First-principles data

berthierite (FeSb2S4), biaxial ε∥ = -1.2%, (001) plane / PBEsol / atomic volume: 18.7 Å3/atom [measured: unstrained FeSb2S4 (Pnma): volume 21.65 Å³/atom (diffraction)]